Q: What does HSE06@PBE give for Al1 Ga1 In4 S3 Se3 [Cm, monoclinic] (+2% biaxial strain in the (001) plane)?
A: The calculated smallest direct gap is 1.759 eV.

Task: estimate the LDA result for spinel MgGa2O4 [Fd-3m].
Answer: calculated smallest direct gap 3.010 eV

Q: What does HSE give for ordered Sn<sub>0.375</sub>Si<sub>0.625</sub> [No. 215] (at 2 GPa)?
A: The calculated smallest direct gap is 1.118 eV.

Q: What does LDA give for SnPbBr<sub>6</sub> [No. 149]?
A: The calculated smallest direct gap is 1.581 eV.

Q: What does HSE06+D3(BJ)-ATM give for hexagonal TiBaO<sub>3</sub> [No. 194] (+1% uniaxial strain along [1-100])?
A: The calculated smallest direct gap is 3.238 eV.
In experiments on unstrained TiBaO3 (tetragonal, P4mm), the smallest direct gap is 3.13 eV (single crystal, 298 K, from k^2 extrapolation, optical absorption edge).

Task: estimate the GGA-PBEsol result for SrF<sub>2</sub> [No. 136].
Answer: calculated smallest direct gap 6.181 eV

Q: What does B3LYP give for YLaO<sub>3</sub> [No. 156] (-3.6% biaxial strain in the (11-20) plane, other dimensions held)?
A: The calculated smallest direct gap is 6.387 eV.

Q: What does GGA-PBEsol give for YAgS<sub>2</sub> [No. 166]?
A: The calculated smallest direct gap is 2.013 eV.

Q: What does HSE06@PBE give for ordered Al<sub>0.5</sub>In<sub>0.5</sub>N [No. 166]?
A: The calculated smallest direct gap is 3.717 eV.
When Al0.5In0.5N (alloy, wurtzite, P63mc) is measured, the optical gap is 2.56 eV (film, sputtered on sapphire, degenerate n-type 10^20-10^21 cm-3, Burstein-Moss shifted).

Q: What does HSEsol give for Al<sub>3</sub>AsSb<sub>2</sub> [No. 44] (on the lattice of Ga3AsSb2)?
A: The calculated smallest direct gap is 1.742 eV.

Task: estimate the GGA-PBEsol result for InNaClI [No. 160] (at 2 GPa).
Answer: calculated smallest direct gap 2.409 eV

Task: estimate the GW (G0W0@PBE) result for HfSnO<sub>4</sub> [No. 88].
Answer: calculated smallest direct gap 4.625 eV

Task: estimate the r2SCAN+D3(BJ) result for Janus SnSSe [P3m1].
Answer: calculated smallest direct gap 1.767 eV

Q: What does GW (G0W0@PBE) give for Ga<sub>2</sub>B<sub>2</sub>N<sub>3</sub>As [No. 25] (at 2 GPa)?
A: The calculated smallest direct gap is 2.314 eV.

Task: estimate the PBE0 result for YScAl2N4 [Pmm2] (-2.25% biaxial strain in the (100) plane, other dimensions held).
Answer: calculated smallest direct gap 2.794 eV

Task: estimate the B3LYP result for tausonite (TiSrO<sub>3</sub>).
Answer: calculated smallest direct gap 3.841 eV
In experiments on TiSrO3 (Pm-3m), the smallest direct gap is 3.75 eV (perovskite, ellipsometry).

Task: estimate the r²SCAN result for ordered Sc<sub>0.5</sub>Al<sub>0.5</sub>N [No. 156] (-0.75% uniaxial strain along [0001]).
Answer: calculated smallest direct gap 3.666 eV

Task: estimate the HSE06@PBE result for Ta<sub>2</sub>LiKO<sub>6</sub> [No. 155] (at 2 GPa).
Answer: calculated smallest direct gap 4.451 eV

Task: estimate the GGA-PBE result for Hf<sub>2</sub>LaKO<sub>6</sub> [No. 38].
Answer: calculated smallest direct gap 3.831 eV

Task: estimate the GGA-PBE result for Ti<sub>2</sub>BiLiO<sub>6</sub> [No. 123].
Answer: calculated smallest direct gap 2.350 eV

Q: What does GGA-PBE give for Zr<sub>2</sub>CaSrO<sub>6</sub> [No. 65] (on the lattice of BaCaZr2O6)?
A: The calculated smallest direct gap is 3.345 eV.

Q: What does LAK give for thortveitite-type Mg<sub>2</sub>P<sub>2</sub>O<sub>7</sub>?
A: The calculated smallest direct gap is 6.660 eV.

Q: What does LAK give for ordered Sn<sub>0.75</sub>Si<sub>0.25</sub>C [No. 215] (-0.8% biaxial strain in the (001) plane)?
A: The calculated smallest direct gap is 2.275 eV.

Task: estimate the GGA-PBE result for ordered AlAs<sub>0.5</sub>Sb<sub>0.5</sub> [No. 160].
Answer: calculated smallest direct gap 0.386 eV